Mo2WO9 (space group Cmmm) by PET-MAD-S 1.6 (machine-learned potential) → incompressibility 166 GPa
Rb5Ca2As3 (space group I4/mmm) by PET-MAD-S 1.6+D3(BJ) (machine-learned potential) → incompressibility 22 GPa
ScInGa₂O₆ (space group R3) by SevenNet-0 (machine-learned potential) → incompressibility 161 GPa
Al₂In₂AsSb₃ (space group Amm2) by PBEsol → incompressibility 51 GPa
GaAl₃PSb₃ (space group Cm) by PET-MAD-S 1.6 (machine-learned potential) → incompressibility 56 GPa
SnGeS₂Se₂ (space group C2/m) by LDA → incompressibility 39 GPa
Sn₃PbF₈ (space group Pm-3m) by PET-MAD-S 1.6 (machine-learned potential) → incompressibility 79 GPa
BaSrZr₂O₆ (space group Fm-3m) by MACE-MPA-0 (machine-learned potential) → incompressibility 153 GPa
YFeNiSi₂ (space group I-4m2) by PBEsol → incompressibility 155 GPa
YScNb₂O₈ (space group P2) by SevenNet-0 (machine-learned potential) (remark: doubtful: the cell is unstable against strain in DFT) → incompressibility 128 GPa
Ga2Al3NP4 (space group Cm) by SevenNet-0 (machine-learned potential) → incompressibility 89 GPa
TaNbW12 (space group Cmmm) by PET-MAD-S 1.6 (machine-learned potential) → incompressibility 217 GPa
MoSeTe (space group P6₃mc) by rev-vdW-DF2 → incompressibility 46 GPa
zinc-blende CdSe (space group F-43m) by PBE+D3 → incompressibility 50 GPa; vs lab value: CdSe (wurtzite, P63mc): bulk modulus = 53 GPa
Y₂ScAlN₄ (space group P2/m) by PET-OMat-S+D3(BJ) (machine-learned potential) → incompressibility 183 GPa
Cd₄Hg₂SeSTe₄ (space group C2) by PET-MAD-S 1.6 (machine-learned potential) → incompressibility 42 GPa
Ca₃La₃CdPb (space group R-3m) by SevenNet-l3i5 (machine-learned potential) → incompressibility 28 GPa
Cd₃ZnCl₈ (space group C2/m) by MACE-MPA-0+D3(BJ) (machine-learned potential) → incompressibility 20 GPa
TiSiN₂O (space group Cc) by MACE-MPA-0+D3(BJ) (machine-learned potential) (remark: doubtful: it relaxed to a cell whose proportions differ from the given one's by over 8%) → incompressibility 106 GPa
Sc2Al5InO12 (space group R3) by MACE-MPA-0 (machine-learned potential) → incompressibility 187 GPa
MnCoSb₄ (space group P2/m) by PBEsol → incompressibility 91 GPa
Ga8Se5S3 (space group P3m1) by MACE-MPA-0+D3(BJ) (machine-learned potential) → incompressibility 36 GPa
Si₄Sn₃Ge (space group P-43m) by r2SCAN → incompressibility 67 GPa
ScInAlN₃ (space group P3m1) by PBEsol → incompressibility 213 GPa